Computed values

| compound | space group | case | method | remark | result | experimental value |
|---|---|---|---|---|---|---|
| Hf<sub>2</sub>CN | #58 | - | GAM | - | average volume per atom 12.1 Å³ per atom | - |
| Cu<sub>2</sub>InGaSe<sub>2</sub>S<sub>2</sub> | #42 | - | r²SCAN | - | mass per unit volume 5.171 g/cm3; mean nearest-neighbor separation 2.353 Å; lattice parameter along the a axis 7.823 Å; lattice constant b 7.907 Å; cell length c 11.08 Å; mean interatomic distance between sulfur and its 4 nearest neighbouring atoms 2.353 Å | - |
| CdSe | P42/mnm | +2.4% shear strain between [110] and [001] | HSE | - | mean nearest-neighbor separation 2.633 Å; d<sub>min</sub>(Se–first shell) 2.631 Å; first-shell Se bond distance (max.) 2.695 Å | - |
| Hg<sub>2</sub>GeSiAs<sub>4</sub> | #82 | uniaxial strain ε = +2% along [001] | SOGGA | without LO-TO splitting | top zone-centre optical mode 366 cm⁻¹ | - |
| CoNi<sub>2</sub> | #139 | - | LDA | - | magnetic moment per atom 1.01 μB per atom | - |
| CoIr<sub>3</sub>Sb<sub>4</sub>Te<sub>4</sub> | #146 | biaxial ε<sub>∥</sub> = +1.2%, (0001) plane | r²SCAN | - | average volume per atom 22.2 Å³ per atom | - |
| Ba3OS2 | P-3m1 | - | LDA | - | directionally averaged hole effective mass (harmonic mean) 0.622 m_0; polycrystalline shear modulus in the Voigt-Reuss-Hill approximation 25.64 GPa; VRH Young's modulus 66.99 GPa; elastic stiffness constant C<sub>11</sub> 84.27 GPa; elastic stiffness constant C<sub>12</sub> 46.30 GPa | - |
| Ti<sub>4</sub>Zn<sub>3</sub> | #191 | - | GGA-PBEsol | doubtful | ρ(300 K) 50.5 μΩ cm | - |
| Na<sub>2</sub>TaNbO<sub>6</sub> | #44 | - | HSE | - | formation enthalpy -2.64 eV/atom | - |
| CoPt<sub>8</sub> | #139 | at a pressure of 15 GPa | LDA (VWN) | - | N(E) within ~0.2 eV of E<sub>F</sub> 1.378 states/eV per atom; spin polarization near E<sub>F</sub> -33.86 %; maximum local spin moment 2.006 μB | - |
| TaNb<sub>2</sub>Mo<sub>3</sub> | #123 | - | PET-OMAD-S (machine-learned potential) | - | average volume per atom 16.3 Å³ per atom | - |
| KYSeTe | #160 | - | r²SCAN | - | average volume per atom 32.3 Å³ per atom | - |
| InGa<sub>3</sub>N<sub>3</sub>Sb | #156 | - | HSE | - | N(E) within ~0.2 eV of E<sub>F</sub> 0.111 states/eV per atom | - |
| Ta<sub>2</sub>Ti<sub>2</sub>CN | #156 | - | GGA-PBEsol | doubtful: the cell is unstable against strain in DFT | elastic stiffness constant C<sub>11</sub> 422.7 GPa; elastic stiffness constant C<sub>12</sub> 129.4 GPa; elastic stiffness constant C<sub>13</sub> 106.9 GPa; elastic stiffness constant C<sub>33</sub> 410.2 GPa; elastic stiffness constant C<sub>44</sub> -230.1 GPa | - |
| CrCo2 | Immm | - | MACE-MPA-0 (machine-learned potential) | - | B<sub>0</sub> 251 GPa | - |
| SnNb2GaSb2 | P-4m2 | - | MS2 | - | N(E) within ~0.2 eV of E<sub>F</sub> 0.397 states/eV per atom | - |
| CrCu5 | Cmmm | - | PBEsol+SOC | not the ground state | calculated bandgap 0.00 eV | - |
| CaZnLaAg | P4mm | - | HSE | doubtful | mean carrier speed at the Fermi energy 4.036 10⁵ m/s | - |
| AgAl<sub>4</sub> | #12 | - | rVV10 | - | N(E) within ~0.2 eV of E<sub>F</sub> 0.362 states/eV per atom | - |
| HfNbN<sub>2</sub> | #164 | - | GGA-PBEsol | without LO-TO splitting | top zone-centre optical mode 655 cm⁻¹ | - |
| MoNAs | #36 | - | PBEsol+DMFT | - | largest screened d-shell local moment in the paramagnetic phase 0.077 μB; maximum instantaneous local moment of a d shell 1.705 μB; quasiparticle mass enhancement 1/Z 1.089 | - |
| BeZnSe2 | I-42d | - | r²SCAN | - | maximum zone-centre phonon frequency ω<sub>max</sub> of the modelled cell 512.3 cm⁻¹ | - |
| stibnite (Sb<sub>2</sub>S<sub>3</sub>) | - | uniaxial strain ε = +2% along [001] | HSE06+D3 | - | lattice parameter along the a axis 11.48 Å; lattice constant b 3.798 Å; cell length c 11.41 Å; mass per unit volume 4.534 g/cm3; mean nearest-neighbor separation 2.480 Å; d<sub>min</sub>(Sb–first shell) 2.445 Å | Sb2S3 (Pnma): a = 11.311, b = 3.836, c = 11.227 Å (300 K, powder XRD, on the paper's own axes); unstrained Sb2S3 (Pnma): density = 4.6 g/cm³ (293 K) |
| MgZrTeO<sub>6</sub> | #149 | biaxial ε<sub>∥</sub> = +2%, (11-20) plane | GGA-PBEsol | - | calculated minimum direct band gap 2.376 eV | - |